Computed values

* alpha-PbO, nanosheet, 4L: RPBE IP 3.82 eV
* monoclinic Mg3ZnCd2Te6 (010) (space group Cm), 13.6 Å slab: HSE06@PBE IP 5.93 eV
* tetragonal BaLaGaO4 (100) (space group I4mm), 7.9 Å slab: PBE IP 4.41 eV
* rhombohedral ordered Hg0.5Zn0.5Se0.5Te0.5 (11-20) (space group R3m), 4.3 Å slab: HSE06 IP 5.85 eV
* Ag2CO3 (space group P21/m), (001) surface, 15.0 Å film: RPBE IP 5.88 eV
* trigonal CaBe2As2 (11-20) (space group P-3m1), 11.4 Å slab: SCAN IP 4.07 eV
* orthorhombic ordered Si0.5Ge0.5 (100) (space group Pmma), H-terminated 15.8 Å slab: TPSS IP 4.52 eV
* InN (11-20), 7.2 Å slab: r2SCAN IP 5.45 eV
* tetragonal ordered NaBr0.5Cl0.5 (110) (space group P4/mmm), 11.5 Å slab: PBE0@PBE IP 7.89 eV
* cotunnite-type CaH2 (100), 5.9 Å slab: r2SCAN+D4 IP 5.79 eV
* monoclinic HfPtSSe3 (space group Pm), nanosheet, layer count 1: PBE+D3(BJ) (remark: doubtful) IP 5.33 eV
* rhombohedral BiI3, nanosheet, layer count 1: PBE0@PBE (remark: doubtful: the k-points may have missed a band edge, or a crossing of bands) IP 7.36 eV; vs measured: BiI3 (R-3): ionisation energy = 6 eV (film, ultraviolet photoelectron spectroscopy)